At the HISS level, NiMoB in P4/nbm, tetragonal shows a calculated electronic band gap of 0.0 eV. According to HSE06+D3, SnPtS4 in P2/m, monoclinic has a calculated electronic band gap of 2.0 eV. According to HISS, ZnBi2F8 in C2/m, monoclinic has a calculated electronic band gap of 6.9 eV. According to HSE06, CdSn2Te3 in I4/mmm has a calculated electronic band gap of 0.0 eV. According to r2SCAN, a (010) thin film of Al5P3As2 (t_film ≈ 8 Å, surface ∥ parent {110}_cubic, outermost As → N) has a calculated electronic band gap of 1.7 eV. According to optPBE-vdW, Hg8Zn4Se6Te3S3 in Cm, monoclinic has a calculated electronic band gap of 0.0 eV. At the HSE06 level, the (001) facet of EuSnF7 in P21, monoclinic (film thickness 8.1 Å) shows a calculated electronic band gap of 4.8 eV. At the HSE06 level, the (100) facet of SrZnIn2Sn in I4mm, tetragonal (film thickness 4.7 Å) shows a calculated electronic band gap of 0.0 eV. At the HSE06+D3 level, a two-dimensional (2D) nanosheet of InGa3TeSe3 in Cm, monoclinic (1-layer) shows a calculated electronic band gap of 1.9 eV. According to LDA, HfNiGa in P-62m, hexagonal has a calculated electronic band gap of 0.0 eV. At the PBEsol level, NbVCu4 in C2/m, monoclinic (remark: doubtful: it relaxed to a cell whose proportions differ from the given one's by over 8%) shows a calculated electronic band gap of 0.0 eV. At the LDA level, Zr4Ta2NbVGe4 in C2/m shows a calculated electronic band gap of 0.0 eV. According to HSE06, the (010) facet of RaS2 in C2/c, monoclinic (film thickness 7.2 Å) has a calculated electronic band gap of 2.5 eV. At the r²SCAN+D4 level, the (110) facet of SrCaHgP2 in Cmc21, orthorhombic (film thickness 12.3 Å) shows a calculated electronic band gap of 1.0 eV. At the r2SCAN level, SrNiAl2 in Cmcm, orthorhombic shows a calculated electronic band gap of 0.0 eV. At the HSE06 level, the (001) facet of BaCu2Se2 in Pnma, orthorhombic (film thickness 10.6 Å) shows a calculated electronic band gap of 1.5 eV. In the lab, bulk BaCu2Se2 (Pnma) shows a band gap of 1.63 eV (diffuse reflectance). According to HISS, a two-dimensional (2D) nanosheet of PbSnSSe in Pm, monoclinic (2-layer slab) has a calculated electronic band gap of 0.4 eV. At the PBEsol level, the (100) facet of Sc2ZnAl2 in P4/mbm, tetragonal (film thickness 9.8 Å) shows a calculated electronic band gap of 0.0 eV. At the HSE06 level, ScZrBi in P4/nmm, tetragonal shows a calculated electronic band gap of 0.0 eV. At the HSE06 level, Ba4SrCa3Bi4 in I-42m, tetragonal shows a calculated electronic band gap of 0.0 eV. According to r2SCAN, a (001) thin film of Rb (rubidium) (thickness ~11 Å, Cs replacing the outermost Rb atoms) has a calculated electronic band gap of 0.0 eV. At the HSE06 level, the (101) facet of BaMgAu in P4/nmm, tetragonal (film thickness 4.0 Å) shows a calculated electronic band gap of 0.0 eV. According to HSE06, the (110) facet of SrRh2As2 in P21/c, monoclinic (film thickness 7.8 Å) has a calculated electronic band gap of 0.0 eV. According to HSE06, Cd2HgZn2Se5 in R3m, rhombohedral has a calculated electronic band gap of 1.1 eV.